DFT results

At the rev-vdW-DF2 level, F5 K1 Pb2 in I4/mmm, tetragonal shows a formation energy of -2.52 eV/atom.

According to PET-OMat-S (machine-learned potential), Au8 Rh1 in I4/mmm, tetragonal (ε_[001] = +1.5%, uniaxial) has an energy relative to the unstrained cell of 0.296 meV/atom and a uniaxial stress, positive in tension of 0.388 GPa.

According to PBEsol, α-ThSi2-type LaSi2 has a volume of 21.0 Å³/atom.

At the BEEF-vdW level, Pb1 V1 in P213, cubic shows a volume of 19.9 Å³/atom.

According to r²SCAN, Cs2 Mg1 P2 Pb1 in P-4m2, tetragonal has a density of 4.716 g/cm³, a mean distance to the nearest neighbour of 3.142 Å, a lattice constant a of 4.956 Å, a lattice constant c of 8.017 Å and a mean distance from the Pb site to its 4 nearest neighbours of 2.814 Å.

According to revTPSS, Mo3 S2 Se4 Te2 W1 in Pm, monoclinic (remark: doubtful: it includes the strain energy of another functional's geometry) has a formation energy of -0.59 eV/atom.

According to r²SCAN, Li2 Se1 Ta2 Te3 in P3m1, trigonal (remark: doubtful) has an electron effective mass of 0.46 m_e.

At the HSE12s level, wurtzite InSb in P63mc (-2.4% uniaxial strain along [0001]) shows a calculated smallest direct gap of 0.507 eV, an energy relative to the unstrained cell of 5.363 meV/atom and a uniaxial stress, positive in tension of -2.138 GPa. Experiment gives unstrained InSb (F-43m) a band gap of 0.16 eV.

According to HSE06, Al2 Pd1 Pt3 Y2 in P3m1, trigonal (ε_[0001] = -1%, uniaxial) has a calculated band gap of 0.00 eV.

At the HSE06 level, Pb2CdS2Se in Imm2 shows a calculated smallest direct gap of 1.605 eV and a hole mass (harmonic mean over directions) of 0.253 m_e.

According to SevenNet-0 (machine-learned potential), Nb1 S4 Ta1 in P1, triclinic (remark: doubtful: it includes the strain energy of another functional's geometry) has an energy relative to the Pm order of -0.034 meV/atom.

According to r²SCAN, W1 Y2 in I4/mmm, tetragonal (under an applied pressure of 8 GPa) (remark: without LO-TO splitting) has a highest zone-center phonon of 189 cm-1.

According to WC, Ga1 Mn1 Ni6 in P4/mmm, tetragonal (ε_[001] = -1.6%, uniaxial) has a density of states within about 0.2 eV of the Fermi level of 0.905 states/eV per atom, a spin polarisation near the Fermi level of -19.11 % and a largest spin moment on one atom of 2.963 μB.

According to r2SCAN+D3(BJ), TaPt2S2Se4 in P3m1 (+2% uniaxial strain along [11-20], other dimensions held) has a mean distance to the nearest neighbour of 2.487 Å, a shortest distance from Pt to its first shell of neighbours of 2.409 Å and a longest distance from Pt to its first shell of neighbours of 2.499 Å.

At the r²SCAN level, Ge1 Ni1 Zr4 in P4/mcc, tetragonal (under an applied pressure of 6 GPa) shows a lattice constant a of 6.480 Å, a lattice constant c of 5.283 Å, a density of 7.429 g/cm³, a mean distance to the nearest neighbour of 2.698 Å and a mean distance from the Ge site to its 10 nearest neighbours of 2.786 Å.

At the OFR2 level, In3 Zr1 in I4/mmm, tetragonal shows a density of states within about 0.2 eV of the Fermi level of 0.350 states/eV per atom and a mean Fermi velocity of 6.436 10⁵ m/s.

At the PET-OMat-S (machine-learned potential) level, Lu2FeGaC in P4/mmm shows a formation energy of -0.47 eV/atom.

At the PBEsol level, Bi1 Lu2 N1 in P4/nmm, tetragonal (under an applied pressure of 8 GPa) shows a calculated band gap of 0.00 eV.

According to r²SCAN, B2 HfRu (uniaxially strained by +3% along [111], zero transverse strain) has a mean distance to the nearest neighbour of 2.802 Å, a shortest distance from Hf to its first shell of neighbours of 2.802 Å and a longest distance from Hf to its first shell of neighbours of 2.877 Å.

According to SevenNet-0 (machine-learned potential), Co1 Mo2 in I4/mcm, tetragonal (ε_[110] = -2.25%, uniaxial) has a volume of 14.2 Å³/atom.

According to PBEsol, Co1 Fe1 Ga1 Ti1 in F-43m, cubic has a formation energy of -0.55 eV/atom.

At the HSE06+D3(BJ) level, Se1 Te5 Ti3 in P3m1, trigonal shows a density of states within about 0.2 eV of the Fermi level of 0.255 states/eV per atom.

According to PET-OMAD-S (machine-learned potential), Bi3Sb2Te2 in C2/m has a formation energy of -0.03 eV/atom.

According to PBEsol, Hf4MgN2Te in P-6m2 has a volume of 16.8 Å³/atom.

According to SG4, In8O8Te3S in P4/mmm (on the lattice of Bi8O8Te3S) has a density of states within about 0.4 eV of the Fermi level of 0.262 states/eV per atom.

At the PET-OMat-S (machine-learned potential) level, Cs1 Fe1 I1 O6 in P312, trigonal (under an applied pressure of 5 GPa) shows a volume of 16.2 Å³/atom.

At the OFR2 level, Ag3 Co2 Ni1 in P3m1, trigonal (+1% (0001) biaxial strain) shows a magnetic moment of 0.70 μB/atom.

According to PBEsol, Ce1 In1 Pd2 in Fm-3m, cubic has a mean Fermi velocity of 1.999 10⁵ m/s, a spin polarisation near the Fermi level of 33.02 % and a largest spin moment on one atom of 0.273 μB. As measured, Ce1 In1 Pd2 (P63/mmc) has an ordered moment of 0.11 μB (for Ce, In NMR and NQR in the antiferromagnetic state).

At the vdW-DF level, S2 Sb2 Se1 in R3m, rhombohedral shows a volume of 28.6 Å³/atom.

At the r2SCAN+D3(BJ) level, S4 Se6 Sn4 Ti1 in P3m1, trigonal shows a hole mass (harmonic mean over directions) of 0.575 m_e and a median energy of the optical transitions of 4.263 eV.

At the PBEsol level, Ge1 Ta3 in I-4, tetragonal (+3% biaxial (001) strain at constant perpendicular cell length) shows a calculated band gap of 0.00 eV. Experimentally, unstrained Ge1 Ta3 (phase not stated) has a band gap of 0 eV (a metal, no gap).

According to rev-vdW-DF2, Nb3 Se2 in I4/mmm, tetragonal (+1% (001) biaxial strain) has a density of states within about 0.2 eV of the Fermi level of 0.445 states/eV per atom, an energy relative to the unstrained cell of 4.003 meV/atom and a mean in-plane stress, positive in tension of 3.347 GPa.